Calculated properties

| formula | space group | system | lab value | functional | result |
|---|---|---|---|---|---|
| SnGe₂Te₃ | P3m1, trigonal | temperature: 900, bands: hse06, carriers: electrons, doping: 19 | - | strained cells' stresses (r2SCAN+rVV10) | AMSET input longitudinal modulus 71 GPa |
| YVGe₃ | P6₃/mmc, hexagonal | - | - | r2SCAN | root-mean-square band velocity at EF 1.94 10⁵ m/s; plasma frequency along the a axis 1.00 eV; ħω_p,b 1.00 eV; plasma frequency for light polarized along c 0.62 eV |
| double perovskite Cs₂AgInF₆ | - | - | - | r2SCAN | B0 49 GPa |
| RaAu | Pnma, orthorhombic | (211) facet | - | r2SCAN | surface energy γ 0.45 J/m^2 |
| Rh₃Ir₅Sb₈Se₆S₂ | P1, triclinic | - | - | r2SCAN | mean atomic volume 20.1 Å3/atom |
| CsLiSi₂Te₃ | R3c, rhombohedral | - | - | r2SCAN | net magnetic moment μ 0.00 μB/atom |
| PbLu2HfMo2O12 | P2/c | temperature: 300 | - | Boltzmann equation in PET-MAD, on a structure that the potential relaxed and DFT didn't | isotropic average of the lattice thermal conductivity κl at room temperature from MLP-based BTE calculations 1.02 W m-1 K-1; average phonon linewidth as a percentage of frequency at room temperature from a BTE calculation with a machine learning potential (MLP) 5.96 % |
| LiMg2FeO4 | Pmn21 | - | - | r2SCAN+U+rVV10, for one domain at 0 K | absolute c-axis piezoelectric strain coefficient d33 30.6 pC/N |
| CuO | P1̄, triclinic | - | CuO (phase not stated): ordered moment = 0.68 μB (for Cu, very low temperature) | r2SCAN+U | maximum local magnetic moment 0.64 Bohr magnetons; saturation magnetisation μ_0M_s 0.00 T; energy of the lowest non-ferromagnetic order relative to the ferromagnetic state -65.6 meV per magnetic atom |
| Sn3Te2Se | Pnma | - | - | r2SCAN | theoretical min. direct gap 0.58 eV |
| Ba₂C₃ | I4̄3d, cubic | - | - | r2SCAN | theoretical energy band gap 0.00 eV |
| K₂MnV₂O₇ | P4₂/mnm, tetragonal | (001) facet | - | r2SCAN+rVV10 | surface energy γ 0.48 J/m^2 |
| CdBr | P6₃/mmc, hexagonal | temperature: 300 | - | derived from AMSET without the carriers' screening of phonons (r2SCAN's bands fitted to HSE06's, with spin-orbit coupling), and from the phonons' Boltzmann equation (r2SCAN+rVV10) | maximum p-type thermoelectric figure of merit at 600 K (κL scaled from 300 K) 0.31 |
| DyS2 | P21/c | (100) surface, another cut | - | r2SCAN+rVV10 | surface energy γ 0.90 J/m^2 |
| V₂O₅ | I4/mmm, tetragonal | - | V2O5 (Pmmn): smallest direct gap = 2.3 eV (powder, diffuse reflectance) | HSE06 | theoretical min. direct gap 1.32 eV |
| CoFe2Te3 | Pmmn | - | - | r2SCAN | ΔEf -0.10 eV atom⁻¹ |